Simulation summary

## Y2RhZn (P4/mmm), +1.5% biaxial strain in the (001) plane
PBEsol results
remark: doubtful
density of electronic states g(E) within roughly 0.2 eV on either side of the Fermi level: 0.732 states/eV per atom
average Fermi velocity: 4.396 10⁵ m/s

## alpha-GeS (Pnma, no. 62), at 2 GPa
r2SCAN results
calculated direct gap E_g,dir: 1.250 eV
measured: GeS (Pnma) at ambient pressure: smallest direct gap = 1.7 eV (single crystal, 20 K, photoreflectance)

## Cs2PtCl3F3 (Fmm2, no. 42)
PBE0 results
calculated direct gap E_g,dir: 4.323 eV

## LiFeNbO4 (lithium iron niobium oxide) (Imma, no. 74), spins ferromagnetic
PBE results
maximum site-projected spin moment: 3.615 Bohr magnetons